DFT results

| Formula | Symmetry | System | Theory | Remark | Volume [Å³/atom] | observed |
|---|---|---|---|---|---|---|
| Sc3Si2N3O4 | I-4m2 | at 7.5 GPa | DFT-PBEsol | - | 9.1 | - |
| ordered GaSe0.5S0.5 | P6_3mc, No. 186 | - | revPBE+D3 | - | 23.6 | - |
| Lu5Cr6In11 | Amm2, No. 38 | - | DFT-PBE | - | 22.5 | - |
| MnGa4 | Im-3m | +2.4% biaxial strain in the (001) plane | DFT-PBEsol | - | 17.4 | - |
| ZnSiO3 (zinc metasilicate) | C2/m, No. 12 | +1% uniaxial strain along [010] | rigid-ion Morse (force field) | doubtful: it relaxed to a cell whose proportions differ from the given one's by over 8% | 10.8 | unstrained ZnSiO3 (C2/c): volume 11.05 Å³/atom (diffraction) |
| HfZr2Se6 | P-3m1 | at 2 GPa | DFT-PBE | - | 23.2 | - |
| Pt3Zn5 | Pmm2 | +0.75% biaxial strain in the (001) plane | MACE-MPA-0 (machine-learned potential) | - | 14.8 | - |
| Cd3Ga2SnO8 | Cm, No. 8 | -1% biaxial strain in the (100) plane | MACE-MPA-0 (machine-learned potential) | - | 13.2 | - |
| In (indium) | C2/m, No. 12 | - | PET-MAD-S 1.6 (machine-learned potential) | doubtful: it relaxed to a cell whose proportions differ from the given one's by over 8% | 26.5 | In (I4/mmm): volume 25.49 Å³/atom (diffraction) |
| ordered Si0.5Ge0.5 | Pmma, No. 51 | +1% biaxial strain in the (010) plane | DFT-PBEsol | - | 21.8 | - |
| rock-salt GeSe | Fm-3m | - | SCAN | - | 22.2 | GeSe (Pnma): volume 22.57 Å³/atom (diffraction) |
| RuPd2Ni3Si3 | Amm2, No. 38 | +3% biaxial strain in the (001) plane | DFT-PBEsol | - | 12.5 | - |
| Pb2ZrTaO6 | P4/mmm | -2.25% biaxial strain in the (001) plane | SevenNet-l3i5 (machine-learned potential) | - | 13.9 | - |
| ordered La4N2S1.5Se1.5 | Pm, No. 6 | -0.75% biaxial strain in the (001) plane | CHGNet 0.3.0 (machine-learned potential) | - | 25.7 | - |
| DyPdBi | F-43m | - | SevenNet-l3i5 (machine-learned potential) | not the ground state | 25.4 | - |
| In5GaP6 | P3m1, No. 156 | - | GFN1-xTB (tight binding) | - | 25.8 | - |
| rock-salt ytterbium monoxide | - | - | SevenNet-0 (machine-learned potential) | - | 13.4 | volume 14.35 Å³/atom (diffraction) |
| α-CsPbI3 | Pm-3m | - | DFT-r2SCAN | - | 51.2 | CsPbI3 (Pnma): volume 44.39 Å³/atom (293 K, diffraction) |
| PtAuAg2Zn4 | Pmmm, No. 47 | - | PET-OMat-S (machine-learned potential) | doubtful: it relaxed to a cell whose proportions differ from the given one's by over 8% | 15.8 | - |
| CuNi3In2 | P-6m2, No. 187 | -0.5% biaxial strain in the (0001) plane | DFT-PBEsol | - | 15.3 | - |
| SnSi2CGe2 | Cm, No. 8 | -1.2% biaxial strain in the (001) plane | DFT-r2SCAN | - | 18.6 | - |
| ordered In0.75Ga0.25As0.5Sb0.5 | Cm, No. 8 | +2.4% biaxial strain in the (010) plane | DFT-r2SCAN | - | 31.3 | - |
| AuFeOS | R3m, No. 160 | +1.2% biaxial strain in the (0001) plane | rev-vdW-DF2 | - | 14.9 | - |
| MnTe (manganese(II) telluride) | P6_3/mmc, No. 194 | at 16 GPa | SevenNet-l3i5 (machine-learned potential) | - | 16.4 | MnTe (Fm-3m) at ambient pressure: volume 26.73 Å³/atom (diffraction) |
| Pd2Si | Pnnm | - | DFT-r2SCAN | - | 15.0 | Pd2Si (P-62m): volume 13.94 Å³/atom (diffraction) |
| Na2Re2AsP | P4mm | - | DFT-PBE | - | 18.9 | - |
| Si3C5 | P-43m, No. 215 | - | PET-OMAD-S (machine-learned potential) | - | 9.1 | - |
| Cs2TlNiF6 | Fm-3m, No. 225 | at 5 GPa | DFT (LDA) | - | 15.4 | - |
| zinc-blende ZnSe | F-43m | - | SevenNet-l3i5 (machine-learned potential) | - | 23.6 | volume 22.55 Å³/atom (diffraction) |
| Mo3ReS8 | P-6m2 | -1.2% biaxial strain in the (0001) plane | r²SCAN+D3(BJ) | - | 17.5 | - |
| NbTi3O8 | C2/m, No. 12 | - | DFT-r2SCAN | - | 10.8 | - |
| Sr2PtO2S2 | Imm2, No. 44 | -0.5% uniaxial strain along [001] | DFT-PBE | - | 19.1 | - |